First-principles data

compound	symmetry	case	measured	functional	formation energy [eV/atom]
CsPaS3	P63/mmc	-	-	r2SCAN+rVV10	-1.82
ordered ZnTe0.6S0.4	I-4m2	-	-	r2SCAN+rVV10	-0.65
LaRhPtGeSi	P4/nmm	-	-	r²SCAN	-1.11
K2NaNiF6	Fm-3m	-	-	r2SCAN+U	-2.66
cubic antiperovskite K3OBr	-	-	-	r2SCAN+rVV10	-1.52
CaMnN2	R-3m	-	-	r²SCAN	-0.86
Co3Rh	P63/mmc	-	-	r²SCAN	0.00
cubic perovskite CaMnO3	-	-	CaMnO3 (Pnma): formation enthalpy -1238 kJ/mol (powder)	r2SCAN+U	-2.49
Ba3FeNb2O9	P-3m1	-	-	r2SCAN+U	-3.09
ZnSn2Cl6	R3	-	-	rev-vdW-DF2	-1.18
KTaN2	I-42d	-	-	r2SCAN+rVV10	-1.13
K2PtBr6	P21/c	-	K2PtBr6 (Fm-3m): formation enthalpy -1040 kJ/mol (single crystal, 298 K)	r2SCAN+D3	-1.16
LaPd5	P6/mmm	-	-	PBE	-0.57
NbP2O7	P-1	-	-	r²SCAN	-2.48
K2CoH5	Cmcm	treated as non-magnetic	-	r²SCAN	-0.06
KCaP	P-6m2	-	-	HSEsol	-0.60
K3Ta3O6(BO3)2	P-62m	-	-	PBE	-2.64
LiTiPtGa	F-43m	-	-	r²SCAN	-0.68
KFe2O3	P21/m	-	-	r2SCAN+U	-1.60
NaCrCl3	Cc	-	-	r2SCAN+U	-1.61
ScCrF5	P-1	-	-	r2SCAN+U+rVV10	-3.56
PdPtAu	P4mm	-	-	PBE	-0.04
KPdCrF6	R3	-	-	r2SCAN+U	-2.52
TaNbTc2	Fm-3m	-	-	r²SCAN	-0.50